Simulation summary

monoclinic Ti2V3C4 in C2/m was studied in r²SCAN, where its mean atomic volume equals 10.3 Å3/atom.

hexagonal octalithium silicate in P6_3cm was studied in r²SCAN, where its mean atomic volume equals 8.9 Å3/atom. Experiment gives it a volume of 9.03 Å³/atom (diffraction).